First-principles data

BiScSb<sub>2</sub>Te<sub>6</sub> [R3m]
functional: rev-vdW-DF2
hole effective mass (harmonic mean over directions): 0.181 mₑ

NaSbTe<sub>2</sub> [R-3m]
functional: MACE-MPA-0 (machine-learned potential)
ΔH<sub>f</sub>: -0.48 eV/atom

Fe1 Ru1 Se2 Te2 [P2/m, monoclinic], +1.5% biaxial strain in the (100) plane, other dimensions held
functional: r²SCAN
remark: doubtful
theoretical E<sub>g</sub>: 0.22 eV

FeZnAsCl [Cm], +2.4% biaxial strain in the (001) plane
functional: GGA-PBE
remark: doubtful
electronic density of states near the Fermi level (within about 0.4 eV): 0.729 states/eV per atom

ω-titanium, +0.8% (11-20) biaxial strain
functional: GGA-PBE
remark: without LO-TO splitting
top zone-centre optical mode: 211 1/cm

barium hafnium sulfide [P6<sub>3</sub>/mmc]
functional: r²SCAN
volume: 25.5 Å³ per atom

InGaNAs [R3m], [11-20] axis strained uniaxially by +3%
functional: GGA-PBEsol
volume: 18.9 Å³ per atom

indium monosulfide [P6<sub>3</sub>/mmc]
functional: rSCAN
theoretical E<sub>g</sub>: 1.24 eV
experiment: InS (Pnnm): band gap = 1.9 eV (single crystal, 300 K, optical measurements)

Ge2Sc2Te5 [Cm]
functional: GGA-PBE
remark: doubtful
electron band mass: 0.82 mₑ

IrAs3 [Im-3]
functional: r²SCAN
Voigt–Reuss–Hill shear modulus: 97.36 GPa
E<sub>VRH</sub>: 238.2 GPa
C<sub>11</sub>: 284.9 GPa
C<sub>12</sub>: 72.73 GPa
C<sub>44</sub>: 91.94 GPa

InGa<sub>7</sub>Te<sub>3</sub>Se<sub>5</sub> [P3m1]
functional: PBE0@PBE
theoretical direct band gap: 1.450 eV

rutile germanium oxide, [100] axis strained uniaxially by -0.8%
functional: PET-MAD-S 1.6 (machine-learned potential)
volume: 9.3 Å³ per atom
experiment: unstrained GeO2 (P42/mnm): volume = 9.21 Å³/atom (diffraction)

MgZnAl<sub>4</sub>O<sub>8</sub> [F-43m]
functional: GGA-PBE
remark: doubtful
hole effective mass (harmonic mean over directions): 1.070 mₑ

Rb<sub>3</sub>GaP<sub>2</sub> [C2/c]
functional: PBE+D3(BJ)
hole effective mass (harmonic mean over directions): 1.817 mₑ

RbCaInP<sub>2</sub> [P-4m2], +2.4% (001) biaxial strain
functional: GGA-PBE
energy relative to the unstrained structure: 7.114 meV atom⁻¹
average in-plane stress (σ<sub>xx</sub> + σ<sub>yy</sub>)/2 (tensile > 0): 1.290 GPa

ordered Ta<sub>0.5</sub>Nb<sub>0.5</sub>C [P4/mmm]
functional: SevenNet-0 (machine-learned potential)
relative energy vs. R-3m ordering: -0.590 meV atom⁻¹